Simulation summary

MACE-MPA-0 (machine-learned potential) gives orthorhombic Zn2SiO4 (zinc silicate) (Pbam, No. 55) a volume of 9.5 Å³ per atom. Experiment gives Zn2SiO4 (R-3) a volume of 12.52 Å³/atom (diffraction).

DFT (PBEsol) gives tetragonal TiWO5 (I4mm, No. 107) (P = 20 GPa) a lattice constant a of 5.129 Å, a lattice constant c of 7.542 Å, a density of 5.218 g/cm³, a mean distance to the nearest neighbour of 1.792 Å and a mean distance from the Ti site to its 5 nearest neighbours of 1.823 Å.

DFT-LDA gives a free-standing 2D crystal of MoTe2 (molybdenum ditelluride) an electron affinity of 3.90 eV.

LAK predicts that rhombohedral PdNi3 (R-3m, No. 166) (treated as non-magnetic) (remark: doubtful: it includes the strain energy of another functional's geometry) has an energy relative to the ferromagnetic start of 280.9 meV per Ni atom.